{"compound": "Al4AsGa4P7", "space_group": "P3m1", "system": "[0001] axis strained uniaxially by +1%", "method": "PBE+D3(BJ)", "theoretical smallest direct gap [eV]": 1.369}
{"compound": "rock-salt CsBr", "space_group": "Fm-3m", "measured": "CsBr (simple cubic, Pm-3m): melting point 636 °C", "method": "r2SCAN meta-GGA", "melting point [K]": 787.9}
{"compound": "AlB2-type yttrium diboride", "system": "(0001)-plane biaxial strain: +2.4%", "measured": "unstrained YB2 (P6/mmm): volume 11.98 Å³/atom (diffraction)", "method": "DFT (PBE)", "volume [Å³/atom]": 12.5}
{"compound": "Ta-Nb-Mo-Ni compound TaNbMo2Ni12", "space_group": "Pmm2", "system": "(001)-plane biaxial strain: -2.25%", "method": "DFT-LDA", "lattice constant a [Å]": 4.850, "lattice constant b [Å]": 8.127, "lattice constant c [Å]": 4.500, "density [g/cm³]": 10.95, "mean distance to the nearest neighbour [Å]": 2.407, "shortest distance from Ta to its first shell of neighbours [Å]": 2.426}
{"compound": "Sc-Nb-Mn-Co compound ScNbMnCo", "space_group": "P4mm", "method": "DFT (PBEsol)", "volume [Å³/atom]": 14.3}
{"compound": "cubic BaZrO3", "space_group": "Pm-3m", "system": "+0.75% uniaxial strain along [001]", "method": "r2SCAN meta-GGA", "remark": "doubtful", "hole mass (harmonic mean over directions) [m_e]": 1.273}
{"compound": "MoN (molybdenum mononitride)", "space_group": "F-43m", "method": "SevenNet-l3i5 (machine-learned potential)", "remark": "without LO-TO splitting", "highest zone-center phonon frequency [cm-1]": 390}
{"compound": "w-boron nitride", "space_group": "P6_3mc", "system": "(0001)-plane biaxial strain: +1.5%", "method": "mBJ", "mean electron effective mass [m_e]": 0.45}
{"compound": "MgN4Si2Zn", "space_group": "P2_1", "system": "(001)-plane biaxial strain: +0.75%", "method": "DFT (PBEsol)", "longest distance from Zn to its first shell of neighbours [Å]": 2.069, "strain normal to the (001) plane [%]": -0.572}
{"compound": "SiSn", "space_group": "P6_3mc", "system": "[1-100] axis strained uniaxially by -1%", "method": "DFT (PBE)", "volume [Å³/atom]": 28.0}
{"compound": "MnSe (manganese monoselenide)", "space_group": "R-3m", "method": "DFT (PBE)", "highest zone-centre vibration of the computed cell [cm⁻¹]": 169.0}
{"compound": "Pb3HfSn2S9", "space_group": "Cmmm", "method": "DFT (PBE)", "remark": "doubtful", "density of states within about 0.4 eV of the Fermi level [states/eV per atom]": 0.279}